Computed values

We ran r²SCAN on hexagonal close-packed elemental lead (started as C2/m) (remark: doubtful) and found that its ΔE vs. FCC is 9.36 meV per atom.
We ran LDA on MgTiPt2 (P4/mmm) and found that its electronic density of states near the Fermi level (within about 0.2 eV) is 0.642 states/eV per atom and its maximum site-projected spin moment is 0.000 μB.
We ran GGA-PBEsol on MgGa2GeN4 (I-42m) (remark: without LO-TO splitting) and found that its ω_max(Γ) is 708 cm-1.
When BiSb3S4Te2 (Cm) is calculated with r2SCAN+D3(BJ), the lowest zone-center optical phonon frequency (negative if imaginary) is 22.24 cm-1.
When cubic BaFeO3 is calculated with PET-OMat-S (machine-learned potential), the cell volume per atom is 13 Å³/atom. When BaFeO3 (R3m) is measured, the volume is 13.08 Å³/atom (293 K, diffraction).
We ran HSE on Sc2MgO4 (R3m) and found that its enthalpy of formation is -3.4 eV/atom.
When Mg2Cd2STe3 (Cm) (at 0.5 GPa) is calculated with r²SCAN, the a-axis length is 14.80 Å, the b is 4.451 Å, the c lattice constant is 7.702 Å, the calculated density is 4.580 g/cc, the avg. NN distance rNN is 2.650 Å and the shortest Mg–neighbor distance in the first coordination shell is 2.529 Å.
When TiTaWAl (Pmmm) is calculated with PET-MAD-S 1.6 (machine-learned potential), the cell volume per atom is 16 Å³/atom.
We ran HSE on FeAlH6 (R-3) and found that its cell volume per atom is 7 Å³/atom.
When SrZn2P2 (P-3m1) is calculated with GGA-PBEsol, the bulk modulus B is 71 GPa.
We ran GGA-PBEsol on Cu4TiTe3S (Cm) and found that its cell volume per atom is 21 Å³/atom.
We ran B3PW91 on CaZnPH (R-3m) and found that its cell volume per atom is 17 Å³/atom.